Computed values

Calculations on ordered Cd0.5Hg0.5S0.5Se0.5 [P2221] with PBEsol+D3 (remark: doubtful: it includes the strain energy of another functional's geometry) yield an energy relative to the Pmm2 order of 0.016 meV/atom.

Calculations on Al5Ni2Ti [P2/m] with DFT-r2SCAN yield a lattice constant a of 4.588 Å, a lattice constant b of 5.570 Å, a lattice constant c of 4.623 Å, a density of 4.450 g/cm³, a mean distance to the nearest neighbour of 2.680 Å and a β of the conventional cell of 108.5 °.

Calculations on C6H23N3NiO7Se [P-1] with vdW-DF-cx (remark: doubtful: it includes the strain energy of another functional's geometry) yield a formation energy of -0.47 eV per atom.

When C22F14 (P21/c) is measured, the volume is 11.07 Å³/atom (173 K, diffraction). With r2SCAN+D3(BJ), we obtain for C22F14 (perfluoropentacene) [P21/c] a volume of 10.7 Å³ per atom.

Calculations on Ni2Ru2MoTaSi6 [Cm] (uniaxial strain ε = +2% along [001]) with BEEF-vdW yield a density of states within about 0.4 eV of the Fermi level of 0.430 states/eV per atom, an energy relative to the unstrained cell of 1.268 meV/atom and a uniaxial stress, positive in tension of 1.203 GPa.

In experiments on unstrained CdTe (zincblende, F-43m), the hole mass is 0.66 m_e. Calculations on wurtzite CdTe [P63mc] (+1.6% biaxial strain in the (10-10) plane) with DFT-r2SCAN yield a hole mass (harmonic mean over directions) of 0.243 m_e, an energy relative to the unstrained cell of 3.093 meV/atom and a mean in-plane stress, positive in tension of 0.972 GPa.

Calculations on MgPt2Ni [P4/mmm] (spins ferromagnetic) with DFT-r2SCAN yield an elastic constant C13 of 151.4 GPa, an elastic constant C33 of 223.3 GPa, an elastic constant C44 of 107.1 GPa, a largest spin moment on one atom of 0.882 μB, a Poisson's ratio (Hill average) of 0.306 and a longitudinal speed of sound in a polycrystal of 4.565 km/s.

Calculations on vacancy-ordered double perovskite Rb2SeBr6 with HSEsol yield a volume of 31.9 Å³ per atom.

Calculations on AgLi5Se4 [C2/m] with DFT (LDA) yield a density of states within about 0.2 eV of the Fermi level of 0.170 states/eV per atom.

With DFT-HSE06, we obtain for Sr2Zn2As3 [C2/m] a calculated smallest direct gap of 0.775 eV.

With DFT-r2SCAN, we obtain for IrRu [P-3m1] (under biaxial strain of -1% in the (0001) plane) (remark: doubtful: the average over energy may be far from the value at the Fermi level itself, and can even change the other way) a density of states within about 0.2 eV of the Fermi level of 0.843 states/eV per atom.

With DFT-HSE06, we obtain for Nb3Mn2Ag [P4/mmm] a calculated band gap of 0.00 eV.

With TM, we obtain for PdPtSi2 [Fm-3m] a formation energy of -0.38 eV per atom.

With OFR2, we obtain for Al2CoSr [P21/m] a density of states within about 0.4 eV of the Fermi level of 0.722 states/eV per atom.

With DFT (LDA), we obtain for MnZr2S4 [Fd-3m] (spin-paired calculation) a calculated band gap of 0.00 eV.

With DFT-r2SCAN, we obtain for CoMn [Pm-3m] (remark: without LO-TO splitting) a highest zone-center phonon frequency of 275 cm⁻¹.

Calculations on In2Zn2O5 [P-3m1] (on the lattice of Sc2Zn2O5) with r2SCAN+rVV10 yield a mean electron effective mass of 0.23 electron masses.

Calculations on SnCuSb2 [I-42d] (P = 4.5 GPa) with DFT-r2SCAN yield a density of states within about 0.2 eV of the Fermi level of 0.468 states/eV per atom.

Calculations on In2PtGeO6 [R3] (uniaxial strain ε = +3.6% along [0001]) with DFT-HSE06 yield a volume of 12.0 Å³ per atom.

Calculations on CoLa2 [R-3m] (same cell size and shape as La2Rh) with PBEsol+DMFT yield a largest lasting moment of a d shell in the paramagnet of 0.032 μB, a largest instantaneous moment of a d shell of 1.397 μB and a mass enhancement of the quasiparticles of 1.049.

With DFT-PBEsol, we obtain for ordered PbS0.5Te0.5 [R3m] (R3m atomic arrangement with 38% mixed pairs) an energy relative to the R-3m order with 25% unlike pairs of -0.502 meV/atom.

Calculations on PInO3 [Pnma] with SevenNet-l3i5 (machine-learned potential) yield a lowest optical phonon at the zone centre (negative if imaginary) of 61.85 cm⁻¹.

Calculations on ordered LuTe0.5S0.5 [R3m] with PET-OMat-S (machine-learned potential) yield a bulk modulus of 82 GPa.

With DFT-PBEsol, we obtain for FeCaOTe [P21/m] (under biaxial strain of +1% in the (001) plane) a largest spin moment on one atom of 3.126 μB, an energy relative to the unstrained cell of 1.413 meV/atom and a mean in-plane stress, positive in tension of 1.258 GPa.

Calculations on ordered GaP0.5Sb0.5 [Pmc21] with DFT (LDA) (remark: doubtful: the gap is so narrow that the bands may be crossed or inverted) yield a calculated band gap of 0.07 eV.

Calculations on SrNb2O6 (strontium metaniobate) [Pmma] with DFT-r2SCAN yield a formation energy of -3.09 eV per atom.

Calculations on Rh2CoFe5 [I4/mmm] (under biaxial strain of -0.75% in the (001) plane) with rMS-RPBEl yield a net magnetic moment of 2.29 μB per atom.

With PET-OMat-S (machine-learned potential), we obtain for AlRu4Hf3 [R-3m] a lowest optical phonon at the zone centre (negative if imaginary) of 103.9 cm⁻¹.

With DFT-HSE06, we obtain for Ge2As2Te5 [P-3m1] (uniaxial strain ε = +1.5% along [0001]) a calculated band gap of 0.61 eV.

Calculations on BiIn2Te [R-3m] with DFT-r2SCAN yield a volume of 30.4 Å³ per atom.

Calculations on FeMn5Pt6 [C2/m] with DFT-r2SCAN (remark: not the ground state) yield a volume of 15.1 Å³ per atom.

Calculations on PbHgSSe [P3m1] with DFT-PBEsol yield a mean electron effective mass of 0.22 electron masses.